[linear response in r²SCAN] Mo2C (P-31m): λep (r2SCAN) = 1.03 [experiment: Mo2C (Pbcn): electron–phonon coupling constant = 0.51 (polycrystal, by McMillan's formula, inverted McMillan formula)]
[linear response in r²SCAN] BaHg (Pm-3m): λep (r2SCAN) = 0.48
[linear response in r²SCAN] Sc2Mg2Ag (I4/mmm): λep (r2SCAN) = 0.39
[linear response in r²SCAN] HfZrO (P21/c): λep (r2SCAN) = 0.25
[linear response in r²SCAN] Ba2In7Ge (P4mm): λep (r2SCAN) = 0.53
[linear response in r²SCAN] Rh4GeAs3 (Pm): λep (r2SCAN) = 0.55
[linear response in r²SCAN] Sc4Zn3Ga (R-3m): λep (r2SCAN) = 0.25
[linear response in r²SCAN] NiZnGa (P63/mmc): λep (r2SCAN) = 0.32
[linear response in r²SCAN] Ti4CO (I41md): λep (r2SCAN) = 0.26
[linear response in r²SCAN] Sm3Ga2Sn3 (Cmcm): λep (r2SCAN) = 0.30
[linear response in r²SCAN] Ta2NbC3 (Immm): λep (r2SCAN) = 0.89
[linear response in r²SCAN] ScTi3N4 (Pm-3m): λep (r2SCAN) = 0.65